Computed values

## Sn₄SSe₃ (space group Imma)
DFT (PBEsol) results
volume: 25.5 Å³/atom

## Li₄ClI₃ (space group Cm), external pressure of 0.5 GPa
DFT (PBEsol) results
volume: 27.7 Å³/atom

## Ca₃WO₆ (space group R-3)
DFT (PBEsol) results
volume: 13.7 Å³/atom
experiment: Ca3WO6 (P21/c): volume 12.91 Å³/atom (diffraction)

## SnPbTi₂O₆ (space group P4mm)
MACE-MPA-0 (machine-learned potential) results
volume: 14.6 Å³/atom

## rutile-type MgF₂
revPBE+D3(BJ) results
volume: 11.5 Å³/atom
experiment: volume 10.73 Å³/atom (diffraction)

## SnGeSeTe (space group R3m), uniaxially strained by +1% along [0001]
vdW-DF-cx results
volume: 26.9 Å³/atom

## Ti3CuAl2 (space group P2/m)
MACE-MPA-0 (machine-learned potential) results
volume: 15.6 Å³/atom

## HgZnS2 (space group P3m1)
TPSS results
volume: 23.2 Å³/atom